Simulation summary

monoclinic CuMn2SbSe4 [Cm, No. 8] by PBEsol => max. atomic spin moment ms 3.925 μ_B
CdZnS2 [P3m1] by HSE06@PBE => computed band gap 2.21 eV
B20 RuGe [P213], at 4 GPa by HSE06@PBE (remark: doubtful: the step to a band edge, which was taken from another method's bands, may not hold here) => computed Eg (direct) 0.355 eV; vs lab value: RuGe (B20 cubic, P213) at ambient pressure: band gap = 0.15 eV (ceramic, electrical resistivity)
orthorhombic Fe4Co [Fmmm, No. 69], under uniaxial strain of +2% in the [010] direction, other dimensions fixed by PBE => avg. NN distance rNN 2.458 Å, shortest bond length from Co to its first coordination sphere 2.448 Å, largest Co–ligand distance in the first coordination shell 2.493 Å
rhombohedral KCd4P3 [R-3m, No. 166], -3% isotropic strain within the (0001) plane by PBEsol => V/N 22.8 Å3/atom; vs lab value: unstrained KCd4P3 (R-3m): volume = 24.20 Å³/atom (200 K, diffraction)
orthorhombic YBiMn2O7 [Imma, No. 74] by PBE+U => cell length a 7.140 Å, b 7.206 Å, c-axis length 10.17 Å
B1 AlN, -3% isotropic strain within the (110) plane by CHGNet 0.3.0 (machine-learned potential) => frequency of the lowest Γ-point optical mode (negative values denote imaginary frequencies) 301.9 1/cm
trigonal PtCuAl3 [P3m1, No. 156], +2% isotropic strain within the (0001) plane by PBE (remark: without LO-TO splitting) => highest phonon wavenumber at q = 0 (without LO–TO splitting) 364 1/cm
monoclinic ordered W0.5Mo0.5S0.25Se1.75 [Cm, No. 8], +0.75% isotropic strain within the (100) plane by PBE+D3(BJ) => largest W–ligand distance in the first coordination shell 2.547 Å, strain along the (100) plane normal -0.288 %
orthorhombic Hf3Ni2Si3 [Cmcm, No. 63], -1% isotropic strain within the (001) plane by MACE-MPA-0 (machine-learned potential) => V/N 15.1 Å3/atom; vs lab value: unstrained Hf3Ni2Si3 (Cmcm): volume = 15.35 Å³/atom (diffraction)
Bi2InSb3Se9, atomically thin sheet by r2SCAN+rVV10 (remark: doubtful: it includes the strain energy of another functional's geometry) => ΔHf -0.34 eV/atom
hexagonal TiMoS4 [P-6m2, No. 187] by PBE => computed band gap 0.00 eV
trigonal ordered InP0.5Sb0.5 [P3m1, No. 156] by HSE06 => computed band gap 0.00 eV
Li2TaNbO6 [C2] by SevenNet-0 (machine-learned potential) => V/N 12.5 Å3/atom
trigonal CaAgGaSb2 [P3m1, No. 156], +1% isotropic strain within the (10-10) plane by SevenNet-0 (machine-learned potential) => strain energy 0.647 meV per atom, half-trace of the in-plane stress tensor (compression negative) 0.371 GPa
rhombohedral Nb3V3Fe2 [R3m, No. 160] by vdW-DF-cx => density of states within about 0.2 eV of the Fermi energy 0.807 states/eV per atom